| Crystal | Space group | Case | Theory | Remark | Bulk elastic modulus [GPa] | observed |
|---|---|---|---|---|---|---|
| rhombohedral SrBaF2I2 | R-3m | - | PET-MAD-S 1.6 (machine-learned potential) | - | 16 | - |
| monoclinic Ga2In2AsPSb2 | Pm | - | PET-OMat-S+D3(BJ) (machine-learned potential) | - | 52 | - |
| rhombohedral ordered Mg0.4Zn0.6Se | R3m | - | MACE-MPA-0 (machine-learned potential) | - | 52 | - |
| rhombohedral ordered Sn0.2Ge0.6Si0.2 | R3m | - | PET-MAD-S 1.6 (machine-learned potential) | - | 61 | - |
| cubic AgS | F-43m | - | GGA-PBEsol | - | 73 | - |
| hexagonal AlGaInN3 | P63mc | - | r²SCAN | - | 175 | - |
| rhombohedral Be3CdSSe3 | R3m | - | PET-OMAD-S+D3(BJ) (machine-learned potential) | - | 77 | - |
| orthorhombic ordered AlP0.8As0.2 | Imm2 | - | GGA-PBE | - | 79 | - |
| YAlO3 | Pm-3m | on the lattice of LaAlO3 | MACE-MPA-0 (machine-learned potential) | - | 139 | YAlO3 (Pnma): bulk modulus = 192 GPa (isothermal equation of state from diffraction to 8.8 GPa) |
| Mn3Ru3Sn2 | P4mm | - | PET-OMat-S (machine-learned potential) | - | 109 | - |
| ZrCd2 | Fd-3m | on the lattice of ZrZn2 | GGA-PBEsol | - | 289 | - |
| tetragonal ordered InP0.5As0.5 | P-4m2 | - | GGA-PBE | - | 54 | - |
| tetragonal niobium arsenide (NbAs) | I41md | - | PET-OMat-S (machine-learned potential) | - | 161 | bulk modulus = 179.6 GPa (tetragonal, powder, 300 K, high-pressure XRD) |
| orthorhombic VNF | Cmmm | - | MACE-MPA-0 (machine-learned potential) | not the ground state | 186 | - |
| cubic Sc3BSn | Pm-3m | constrained to the Sc3BPb lattice | GGA-PBE | - | 77 | - |
| orthorhombic Ni3Pt3Co2 | Pmmm | - | MACE-MPA-0 (machine-learned potential) | - | 222 | - |
| orthorhombic TaAg3Se2Te2 | Cmm2 | - | GGA-PBEsol | - | 24 | - |
| cubic strontium molybdate(IV) | - | - | SevenNet-0 (machine-learned potential) | - | 154 | - |
| rhombohedral TaLi2SbO6 | R-3 | - | SevenNet-0 (machine-learned potential) | - | 137 | - |
| wurtzite MgO | P63mc | - | r²SCAN | - | 124 | MgO (Fm-3m): bulk modulus = 159.9 GPa |
| BaScGeH | P-6m2 | - | PET-MAD-S 1.6+D3(BJ) (machine-learned potential) | - | 50 | - |
| Al3P2As | P3m1 | - | GGA-PBE | - | 77 | - |
| hexagonal yttrium monotelluride (YTe) | P63/mmc | - | LDA | - | 73 | YTe (Fm-3m): bulk modulus = 67 GPa (powder, high-pressure energy-dispersive XRD) |
| monoclinic B6N5As | Cm | - | r²SCAN | - | 293 | - |